{"compound": "Bi5Ti2Ta15Nb2O54", "space_group": "P1", "method": "r2SCANh", "mean atomic volume [Å³ per atom]": 12.5}
{"compound": "Y2S3 (yttrium sesquisulfide)", "space_group": "Pnma", "expt.": "Y2S3 (P21/m): volume 23.57 Å³/atom (293 K, diffraction)", "method": "DFT (r2SCAN)", "mean atomic volume [Å³ per atom]": 21.6}